Simulation summary

At the vdW-DF2 level, MgRuCuZn (Pmmm) shows an atomic volume of 15 Å³ per atom.

In experiments on unstrained NiFe (P4/mmm), the volume is 11.49 Å³/atom (diffraction). At the r2SCAN level, tetrataenite (NiFe) (+2.25% uniaxial strain along [110]) shows an atomic volume of 11 Å³ per atom.

As measured, unstrained C10F8 (P21/c) has a volume of 11.76 Å³/atom (100 K, diffraction). According to rVV10, C10F8 (P21/c) (+1.6% uniaxial strain along [010]) has an atomic volume of 12 Å³ per atom.

At the r2SCAN+rVV10 level, Sb4SeS2 (R-3m) shows an atomic volume of 27 Å³ per atom.

According to LDA, LaMn2 (Fd-3m) (remark: not the ground state; doubtful) has an atomic volume of 16 Å³ per atom.

According to SevenNet-l3i5 (machine-learned potential), Cs2AuH5 (I4mm, No. 107) (-2% biaxial strain in the (001) plane) has an atomic volume of 23 Å³ per atom.

At the HSE12s level, ZrNb2WC4 (R3m, No. 160) shows an atomic volume of 11 Å³ per atom.

At the BEEF-vdW level, Nb3SeS (Cmcm, No. 63) shows an atomic volume of 20 Å³ per atom.

According to HSE06+D3, C14H14Br2N2OZn (P-1, No. 2) has an atomic volume of 11 Å³ per atom.

At the PBEsol level, YTiF6 (Fm-3m, No. 225) shows an atomic volume of 18 Å³ per atom.

According to r2SCAN, Sn3GaN (Cmcm, No. 63) has an atomic volume of 21 Å³ per atom.

According to PBEsol, VAl12 (Im-3, No. 204) has an atomic volume of 16 Å³ per atom.

At the r2SCAN level, IrAl2 (Fm-3m, No. 225) (+2% uniaxial strain along [111]) shows an atomic volume of 17 Å³ per atom.

At the SevenNet-0 (machine-learned potential) level, La2SbSe (P4/mmm, No. 123) shows an atomic volume of 32 Å³ per atom.

As measured, Li5BiO5 (Cm) has a volume of 10.52 Å³/atom (diffraction). At the MACE-MPA-0 (machine-learned potential) level, Li5BiO5 (C2/m, No. 12) shows an atomic volume of 11 Å³ per atom.

According to PBEsol, Ga7Bi2 (P-31m) has an atomic volume of 22 Å³ per atom.

According to r2SCAN, BaSrCl4 (P4/mmm, No. 123) has an atomic volume of 31 Å³ per atom.

According to HSE06+D3, In3GaTeSe2S (P2/m) has an atomic volume of 30 Å³ per atom.

According to PET-OMAD-S (machine-learned potential), La5ScAs6 (C2/m) has an atomic volume of 27 Å³ per atom.

According to LDA, Mg6SnO8 (Fm-3m, No. 225) has an atomic volume of 10 Å³ per atom.

According to BEEF-vdW, YHf2Al4 (I4/mmm, No. 139) (+0.8% biaxial strain in the (001) plane) has an atomic volume of 20 Å³ per atom.

At the PBEsol level, Ca3LaPd4 (P4/mmm) shows an atomic volume of 22 Å³ per atom.

According to HSE06, Fe4ZnGaN2 (P-6m2) (remark: doubtful: the cell isn't fully relaxed) has an atomic volume of 11 Å³ per atom.

According to MACE-MPA-0 (machine-learned potential), VGe2 (P6_222, No. 180) (+2% biaxial strain in the (0001) plane) has an atomic volume of 15 Å³ per atom.

Measurements on ZnS (10-layer polytype, P63mc) find a volume of 19.76 Å³/atom (diffraction). According to PBEsol, ZnS (P3m1, No. 156) has an atomic volume of 19 Å³ per atom.

Experiment gives K2FeF5 (C2/m) a volume of 15.10 Å³/atom (296 K, diffraction). According to HSE06, K2FeF5 (P4/mmm) has an atomic volume of 18 Å³ per atom.

Measurements on unstrained Ag7Zr6F31 (R-3) find a volume of 12.61 Å³/atom (diffraction). According to r2SCAN, Ag7Zr6F31 (R-3) (+1% uniaxial strain along [11-20]) has an atomic volume of 12 Å³ per atom.

At the HSE12s level, MnGe (P6/mmm, No. 191) (spins ferromagnetic) (remark: doubtful) shows an atomic volume of 20 Å³ per atom.

At the r2SCAN level, Ti4CrN5 (I4/mmm) shows an atomic volume of 9 Å³ per atom.

According to Stillinger-Weber (force field), Cd4SSeTe2 (I-42m) has an atomic volume of 30 Å³ per atom.

At the PBEsol level, Mn3Pd5 (P4/mmm, No. 123) (no spin) shows an atomic volume of 13 Å³ per atom.

According to rev-vdW-DF2, HfOI2 (R3m) (at 0.5 GPa) has an atomic volume of 23 Å³ per atom.